Computed values

Crystal	Space group	System	Method	Remark	Result	expt.
ordered ZnTe0.75S0.25	Cm, #8	-	Stillinger-Weber (force field)	-	B0 77 GPa	-
hexagonal CdTe	-	-	WC	-	computed minimum direct band gap 0.655 eV	CdTe (P63mc): band gap 1.47 eV (film, UV-Vis absorption)
Cr2Ga2GeO8	C2/m	-	PBE+U	-	highest spin moment of any atom 2.920 Bohr magnetons	-
LiY2Al	Fm-3m, #225	-	r²SCAN	-	volume per atom 24 A^3/atom	-
IrRhCo8	P3m1	+1.5% biaxial strain in the (0001) plane, other dimensions held	MACE-MPA-0 (machine-learned potential)	-	ΔE vs. the undeformed cell 9.025 meV atom⁻¹; average in-plane stress (tensile positive) 7.777 GPa	-
4H-Ag	P63/mmc, #194	started as P63/mmc	AM05	doubtful	average band velocity magnitude at EF 13.53 10⁵ m/s	-
ordered BaZr0.5Ti0.5O3	Fm-3m, #225	started as R3m	GGA-PBEsol	-	energy per atom referenced to the Fm-3m structure 0.02 meV atom⁻¹	-
Ga3Al3P4As2	Pmm2	-	PET-OMat-S (machine-learned potential)	-	ΘD (elastic) 417.6 K	-
Fe3Co2Ni	P4/mmm, #123	-	EAM (force field)	-	B0 166 GPa	-
ordered Ga0.5In0.5N	P-62m, #189	-	r²SCAN+rVV10	-	crystallographic density Dx 5.216 g/cc; average nearest-neighbor distance 1.896 Å; lattice parameter a 5.839 Å; c-axis length 6.874 Å; average nearest-neighbor distance at the 3-coordinate In site 2.045 Å	-
ordered Hf0.25Zr0.75S0.5Se1.5	Pm, #6	-	GGA-PBE	doubtful: it includes the strain energy of another functional's geometry	E_f -1.4 eV/atom	-
ordered Sn0.75Si0.25	P3m1, #156	-1.5% uniaxial strain along [0001]	PET-OMat-S (machine-learned potential)	-	volume per atom 32 A^3/atom	-
Ga2InN3	I4/mmm, #139	-	GGA-PBEsol	-	crystallographic density Dx 7.725 g/cc; average nearest-neighbor distance 2.080 Å; lattice parameter a 3.119 Å; c-axis length 13.09 Å; average nearest-neighbor distance at the 6-coordinate Ga site 2.182 Å	-
IrAg	R-3m	-	MACE-MPA-0 (machine-learned potential)	-	volume per atom 16 A^3/atom	-
InP	-	+1% biaxial strain in the (001) plane	GGA-PBE	-	crystallographic density Dx 4.521 g/cc; average nearest-neighbor distance 2.591 Å; shortest P–neighbor distance in the first coordination shell 2.591 Å; longest P bond length in the first coordination shell 2.591 Å; strain perpendicular to the (001) plane -1.061 %	unstrained InP (cubic, F-43m): density 4.81 g/cm³ (300 K)
TiWMoC2	R3m, #160	-	r²SCAN	-	computed band gap 0.0 eV	-
ZnTe	-	-1% biaxial strain in the (001) plane	GW (G0W0@PBE)	-	computed band gap 2.0 eV	unstrained ZnTe (F-43m): band gap 2.26 eV (298 K)
ordered Ge0.75Si0.25	P63mc, #186	+3% shear strain between [0001] and [1-100]	PET-MAD-S 1.6 (machine-learned potential)	-	lowest q = 0 optical phonon frequency ν_opt (minus sign if imaginary) 52.75 cm-1	-
Sc2InGa2N5	R-3m	-	GGA-PBEsol	-	direction-averaged hole mass mh (harmonic mean) 0.698 mₑ	-
MgZr2N3I	P4/mmm, #123	-	GGA-PBEsol	-	DOS near EF (about ±0.2 eV) 0.222 states/eV per atom; G_Hill 57.06 GPa; polycrystalline Young's modulus (Hill) 146.5 GPa; C11 311.2 GPa; C12 124.4 GPa; C13 30.33 GPa	-
rutile TiO2	P42/mnm, #136	-3% biaxial strain in the (001) plane	GFN1-xTB (tight binding)	-	volume per atom 9 A^3/atom	unstrained TiO2 (P42/mnm): volume 10.40 Å³/atom (diffraction)
HfSi5Ge6	C2, #5	-	HSE06@PBE	-	computed band gap 0.9 eV	-
Co3Ag	P-6m2	-	EAM (force field)	-	C44 47.79 GPa; ν_VRH 0.350; longitudinal wave speed cL in a polycrystal 4.914 km s⁻¹; polycrystalline transverse sound velocity 2.358 km s⁻¹; ΘD (elastic) 337.6 K	-
cubic BaF2	Fm-3m	-	GGA-PBE	-	volume per atom 21 A^3/atom	volume 19.86 Å³/atom (diffraction)
Bi2RuFeO6	R3, #146	-4.5% biaxial strain in the (0001) plane	SevenNet-l3i5 (machine-learned potential)	-	ΔE vs. the undeformed cell 31.60 meV atom⁻¹; average in-plane stress (tensile positive) -8.835 GPa	-
SnSe2	-	ultrathin sheet, -1.5% biaxial strain in its plane	HSE	-	ionization potential (IP) 6.3 eV	-
CuAl	Pm-3m	-	AM05	-	computed band gap 0.0 eV	CuAl (body-centered orthorhombic): band gap 0 eV (metallic, no gap)
Ti2Pb3C3Sn2	P3m1, #156	-	GGA-PBEsol	-	volume per atom 20 A^3/atom	-
AgCuZn2	P4/mmm, #123	-	r²SCAN	-	DOS near EF (about ±0.2 eV) 0.244 states/eV per atom; average band velocity magnitude at EF 12.50 10⁵ m/s	-
Nb2N	P-3m1	-	PET-MAD-S 1.6 (machine-learned potential)	-	volume per atom 14 A^3/atom	-
CdB2ZrO6	R-3	+2% biaxial strain in the (0001) plane, other dimensions held	MACE-MPA-0 (machine-learned potential)	-	ΔE vs. the undeformed cell 9.413 meV atom⁻¹; average in-plane stress (tensile positive) 6.305 GPa	-
NiTiO2Br2	-	ultrathin sheet	GGA-PBE	-	E_f -1.6 eV/atom	-